DFT results

r2SCAN predicts that a neutral Se-on-S antisite in Y4N2S2Se (C2/m) (27-atom cell) has a theoretical largest energy gap near the Fermi level of 1.718 eV and a theoretical occupied-unoccupied gap of 1.718 eV.

rev-vdW-DF2 predicts that Ge₈S₃Se₄Te (Pm, #6) has a theoretical largest energy gap near the Fermi level of 0.883 eV and a theoretical occupied-unoccupied gap of 0.883 eV.

r2SCAN0 gives V₅O₁₂ (P1, #1) a theoretical largest energy gap near the Fermi level of 3.705 eV, a theoretical occupied-unoccupied gap of 3.705 eV and a max. atomic spin moment ms of 0.793 Bohr magnetons.

r2SCAN predicts that the point defect Va_{Pb}⁰ (site 4 of 4) in ordered PbS₀.₁₂₅Se₀.₈₇₅ (Pmmm, #47) (cell size N_atoms = 32) (remark: doubtful: the moment doesn't fit the electron count, so bands are partly filled on this k-mesh) has a theoretical largest energy gap near the Fermi level of 0.764 eV and a theoretical occupied-unoccupied gap of 0.000 eV.

r2SCAN predicts that the point defect Va_{F}⁰ in KCdCO₃F (P-6c2, #188) (cell size N_atoms = 42) has a theoretical largest energy gap near the Fermi level of 2.323 eV and a theoretical occupied-unoccupied gap of 0.521 eV. Experimentally, undoped KCdCO3F (P-6m2) has an optical gap of 5.46 eV (powder, UV-vis diffuse reflectance).

HSE06 gives MgPb₅S₂Se₄ (P-1, #2) a theoretical largest energy gap near the Fermi level of 1.030 eV and a theoretical occupied-unoccupied gap of 1.030 eV.

HSE06 gives the point defect Cl_{S} (10-fold site) in Sr₂Bi₂O₂S₃ (C2/m, #12) (1 out of 9) a theoretical largest energy gap near the Fermi level of 1.920 eV and a theoretical occupied-unoccupied gap of 0.000 eV.

HSE06 gives a neutral Sc vacancy (site 2 of 2) in MgSc2SnN4 (Pmm2) (32-atom cell) (remark: doubtful) a theoretical largest energy gap near the Fermi level of 0.389 eV.

GW (G0W0 from r2SCAN) gives CsCaMnCl₆ (C2, #5) (remark: doubtful) a theoretical largest energy gap near the Fermi level of 3.310 eV.

HSE06 predicts that La substituting for Ca (site 1 of 3) in Ca5P8 (C2/m) (1 in 10) has a theoretical largest energy gap near the Fermi level of 1.649 eV and a theoretical occupied-unoccupied gap of 0.000 eV.

LC-ωPBE gives NaHgBiF6 (P3) a theoretical largest energy gap near the Fermi level of 10.16 eV and a theoretical occupied-unoccupied gap of 10.16 eV.

HSE06 predicts that a neutral N vacancy (site 1 of 2) in YTaN2O (Pmc21) (40-atom cell) has a theoretical largest energy gap near the Fermi level of 1.633 eV and a theoretical occupied-unoccupied gap of 0.000 eV. Experimentally, undoped YTaN2O (alloy, Pnma) has a band gap of 2.1 eV (diffuse reflectance).

r2SCAN gives the point defect Va_{Cs}⁰ in CsPO₃ (Pnma, #62) (cell size N_atoms = 40) a theoretical largest energy gap near the Fermi level of 5.691 eV and a theoretical occupied-unoccupied gap of 0.000 eV.

r2SCAN predicts that the point defect Sb_{Te} in ordered Mg₀.₂₅Hg₀.₇₅Te (I-42m, #121) (1 out of 16) has a theoretical largest energy gap near the Fermi level of 0.335 eV and a theoretical occupied-unoccupied gap of 0.000 eV.

DD-RSH-CAM predicts that the point defect Zn_{Al} in AgAlSe₂O₈ (C2/m, #12) (1 out of 4) (remark: doubtful: the run may have ended in a false, metastable or unconverged electronic or spin state) has a theoretical largest energy gap near the Fermi level of 4.004 eV, a theoretical occupied-unoccupied gap of 0.000 eV and a max. atomic spin moment ms of 0.342 Bohr magnetons.

r2SCAN0 gives In₄Al₄P₃As₅ (Cm, #8) a theoretical largest energy gap near the Fermi level of 2.610 eV and a theoretical occupied-unoccupied gap of 2.610 eV.

DD-RSH-CAM gives the point defect Va_{O}⁰ (3-fold site) in Al₂O₃ (Cm, #8) (cell size N_atoms = 30) a theoretical largest energy gap near the Fermi level of 7.178 eV and a theoretical occupied-unoccupied gap of 7.178 eV. In the lab, undoped Al2O3 (hR10, R-3c) shows a band gap of 8.7 eV (ceramic, >99% purity).

HSE06 gives CaLu₂O₄ (Cmcm, #63) a theoretical largest energy gap near the Fermi level of 4.756 eV and a theoretical occupied-unoccupied gap of 4.756 eV.

r2SCAN+D3(BJ)-ATM predicts that BaSr₂CaSe₄ (P2/m, #10) has a theoretical largest energy gap near the Fermi level of 2.469 eV and a theoretical occupied-unoccupied gap of 2.469 eV.

HSE06+D3(BJ) gives the point defect S_{Se}⁰ (site 4 of 5) in Pt₅S₄Se₅Te (P3m1, #156) (cell size N_atoms = 45) a theoretical largest energy gap near the Fermi level of 0.239 eV and a theoretical occupied-unoccupied gap of 0.239 eV.

r2SCAN gives Pb substituting for Sb in Sb2Te3 (Fdd2) (1 in 12) a theoretical largest energy gap near the Fermi level of 0.293 eV and a theoretical occupied-unoccupied gap of 0.000 eV. Experimentally, undoped Sb2Te3 (layered quintuple-layer structure, R-3m) has a band gap of 0.2 eV (scanning tunneling spectroscopy).

HSE06 predicts that the point defect Cd_{Zn} in ZnTiNb₂O₈ (P2, #3) (1 out of 4) has a theoretical largest energy gap near the Fermi level of 4.204 eV and a theoretical occupied-unoccupied gap of 4.204 eV.

MS0 predicts that m-HfO₂ has a theoretical largest energy gap near the Fermi level of 4.468 eV and a theoretical occupied-unoccupied gap of 4.468 eV. When it is measured, the band gap is 5.9 eV.

LDA predicts that the point defect Va_{Zr}⁰ in LiZrRhPb (F-43m, #216) (cell size N_atoms = 32) has a theoretical largest energy gap near the Fermi level of 0.880 eV and a theoretical occupied-unoccupied gap of 0.000 eV.

LDA gives the point defect Va_{Se}⁰ in Rb₂Ag₂ZrSe₂Te₂ (C2, #5) (cell size N_atoms = 36) a theoretical largest energy gap near the Fermi level of 1.460 eV and a theoretical occupied-unoccupied gap of 1.460 eV.

SG4 predicts that a two-dimensional structure of HgI₂ has a theoretical largest energy gap near the Fermi level of 1.996 eV and a theoretical occupied-unoccupied gap of 1.996 eV.

HSE06 predicts that melilite-type Sr₂CuSi₂O₇ (remark: doubtful) has a theoretical largest energy gap near the Fermi level of 3.712 eV.

HSE06 predicts that the point defect Sc_{Lu} (site 4 of 4) in Lu₄Zr₃O₁₂ (P1, #1) (dopant: Sc, 25%) has a theoretical largest energy gap near the Fermi level of 5.977 eV and a theoretical occupied-unoccupied gap of 5.977 eV.

HSE12s gives a neutral Al vacancy in Sc5AlN6 (Pmmm) (48-atom cell) (remark: doubtful: the moment doesn't fit the electron count, so bands are partly filled on this k-mesh) a theoretical largest energy gap near the Fermi level of 0.957 eV, a theoretical occupied-unoccupied gap of 0.000 eV, a total spin magnetic moment of the cell of 2.25 Bohr magnetons and a max. atomic spin moment ms of 0.360 Bohr magnetons.

PBEsol gives the point defect Hf_{Ga} in Ga₂Se₂Te (I4₁md, #109) (1 out of 12) a theoretical largest energy gap near the Fermi level of 1.242 eV and a theoretical occupied-unoccupied gap of 0.000 eV.

HISS gives the point defect Pt_{Cu} in orthorhombic CuGeO₃ (1 out of 6) (remark: not the ground state) a theoretical largest energy gap near the Fermi level of 3.731 eV, a theoretical occupied-unoccupied gap of 3.731 eV, a total spin magnetic moment of the cell of 5 Bohr magnetons and a max. atomic spin moment ms of 0.810 Bohr magnetons. Measurements on undoped CuGeO3 (orthorhombic chain germanate, Pmma) find a band gap of 3.5 eV (optical absorption).

HSE06 gives PbCdSeTe (R3m, #160) a theoretical largest energy gap near the Fermi level of 1.963 eV and a theoretical occupied-unoccupied gap of 1.963 eV.